Simulation summary

We ran DFT (PBEsol) on BaAs3 in C2/m and found that its calculated band-gap energy is 0.00 eV. We ran r2SCAN meta-GGA on Lu3BiO6 in R-3 and found that its calculated band-gap energy is 3.07 eV. We ran HSE06 hybrid DFT on HfVS3Te in P3m1 and found that its calculated band-gap energy is 0.00 eV. We ran sX-LDA on BaO12Sc2Te4 in P-1, no. 2 (ε_[100] = -1.2%, uniaxial) and found that its calculated band-gap energy is 4.43 eV. We ran rVV10 on CH4N2Se in P-42_1m, no. 113 (+3% (001) biaxial strain) and found that its calculated band-gap energy is 3.14 eV. When C2H5AsO2 in P1, no. 1 (external pressure of 4 GPa) is calculated with HSE06+D3(BJ), the calculated band-gap energy is 5.26 eV. We ran r2SCAN meta-GGA on F6SrTe in C2/m, no. 12 and found that its calculated band-gap energy is 4.81 eV. When CaFeLiO3 in C2, no. 5 is calculated with r2SCAN0, the calculated band-gap energy is 4.94 eV. When BaSi4Sr in P2/m, no. 10 is calculated with OFR2, the calculated band-gap energy is 0.00 eV. We ran r2SCAN-L on CaO4 in P2/m, no. 10 and found that its calculated band-gap energy is 0.00 eV. When IrPtGe2Si2 in R-3m is calculated with DFT (PBEsol), the calculated band-gap energy is 0.00 eV. When PuZn2 in P6/mmm is calculated with HSE06 hybrid DFT, the calculated band-gap energy is 0.00 eV. When CoGa3Ge2Sc3 in P-62m, no. 189 (ε_[1-100] = +0.75%, uniaxial) is calculated with MS-B86bl, the calculated band-gap energy is 0.00 eV. When Ga3GeRh4 in R3, no. 146 is calculated with HSE06 hybrid DFT, the calculated band-gap energy is 0.00 eV. We ran optB88-vdW on As3BGa3N in Cm, no. 8 and found that its calculated band-gap energy is 0.00 eV. We ran revTPSS on CrRu2 in C2/m, no. 12 (+2.4% (001) biaxial strain) and found that its calculated band-gap energy is 0.00 eV. We ran PBEsol+DMFT on FeMnNi5Pt in Amm2, no. 38 and found that its calculated band-gap energy is 0.00 eV. When Bi2O6Te in Cmce, no. 64 is calculated with DD-r2SCANH, the calculated band-gap energy is 3.19 eV. When OsGaO4 in P21/c is calculated with HSE06 hybrid DFT, the calculated band-gap energy is 0.00 eV. We ran DFT (PBEsol) on Si2Sn in P3m1, no. 156 and found that its calculated band-gap energy is 0.00 eV. We ran LAK on AgSSb in Pnma, no. 62 and found that its calculated band-gap energy is 0.53 eV. When F2PtSSe5 in P1, no. 1 (in the NiSe5SF2 lattice) is calculated with evGW@r2SCAN, the calculated band-gap energy is 2.36 eV. When SSeTe2Zn4 in Aem2, no. 39 is calculated with HSE06 hybrid DFT, the calculated band-gap energy is 2.15 eV. When O3Sc2 in C2/m, no. 12 (+3.6% shear deformation between [001] and [010]) is calculated with DD-PBE0, the calculated band-gap energy is 5.88 eV. When unstrained O3Sc2 (Ia-3) is measured, the band gap is 6.0 eV (approximate). When TlGa2 in I4/mmm is calculated with SCAN, the calculated band-gap energy is 0.00 eV. When HfZr2Co9 in R-3m (+1% biaxial strain in the (0001) plane) is calculated with r2SCAN meta-GGA, the calculated band-gap energy is 0.00 eV. We ran HSE06 hybrid DFT on CrO in P4_2/mmc, no. 131 (-1.6% (001) biaxial strain) and found that its calculated band-gap energy is 3.07 eV. We ran HSE06 hybrid DFT on AgCuGeHgS4 in I-4, no. 82 (ε_[100] = -3%, uniaxial) and found that its calculated band-gap energy is 1.15 eV. We ran r2SCAN meta-GGA on La4Ti3O12 in R-3 (+5.4% shear strain between [11-20] and [1-100]) and found that its calculated band-gap energy is 3.28 eV. Experimentally, La4Ti3O12 (R-3) has an optical gap of 3.9 eV (at an unstated temperature, from a diffuse-reflectance Tauc plot, on a powder). When Ga2WZn in I-4m2, no. 119 is calculated with optB88-vdW, the calculated band-gap energy is 0.00 eV. When CdTe2Zn in Pna2_1, no. 33 is calculated with DFT-LDA, the calculated band-gap energy is 0.78 eV. When La5Nb2O12 in C2/m, no. 12 (under uniaxial strain of +2.25% in the [100] direction, other dimensions fixed) is calculated with HSE06 hybrid DFT, the calculated band-gap energy is 0.00 eV.